Simulation summary

Experiment gives LaRbO2 (R-3m) a volume of 19.82 Å³/atom (diffraction). Calculations on LaRbO₂ [P6₃/mmc, no. 194] with r2SCAN+rVV10 yield a V/N of 19.5 A^3/atom.

Calculations on Ta₂CS [P3m1, no. 156] with r²SCAN yield a V/N of 15.3 A^3/atom.

Calculations on Cs₂SiTe₃ [C2/m, no. 12] with r²SCAN yield a V/N of 46.1 A^3/atom.

With r²SCAN, we obtain for Sn₂Ga₂Ti₇B₈ [Pmn2₁, no. 31] a V/N of 12.2 A^3/atom.

Calculations on BiSbO₂S [P2₁/m, no. 11] with r2SCAN+D4 yield a V/N of 21.1 A^3/atom.

Calculations on SnTi₃O₈ [P2, no. 3] with r²SCAN yield a V/N of 10.7 A^3/atom.

Calculations on Mg4Se3S [P-6m2] with r2SCAN+rVV10 yield a V/N of 19.6 A^3/atom.

Calculations on Al₂Te₅ [C2/c, no. 15] with r2SCAN+rVV10 yield a V/N of 34.3 A^3/atom.

With r²SCAN, we obtain for In₃Cu₃Pd₄Ni₂ [P4/mmm, no. 123] a V/N of 14.6 A^3/atom.

In the lab, Cd3AsCl3 (Pnma) shows a volume of 26.93 Å³/atom (diffraction). Calculations on Cd₃AsCl₃ [Pnma, no. 62] with r2SCAN+rVV10 yield a V/N of 26.7 A^3/atom.

Calculations on Ti6ON5 [C2/m] with r²SCAN yield a V/N of 9.6 A^3/atom.

Calculations on HfSc₄N₃ [P6₃/mmc, no. 194] with r²SCAN yield a V/N of 14.4 A^3/atom.

With HSE, we obtain for In8Ga23IrO48 [P1] a V/N of 11.4 A^3/atom.

Calculations on Cs2ThCl4F2 [C2/m] with r2SCAN+rVV10 yield a V/N of 29.8 A^3/atom.

With r²SCAN, we obtain for Hf2ZrTa2FeOs6Ir3Al5 [P1] a V/N of 15.0 A^3/atom.

Calculations on W₄UTe₁₁O₄₈ [P1̄, no. 2] with r2SCANh yield a V/N of 12.0 A^3/atom.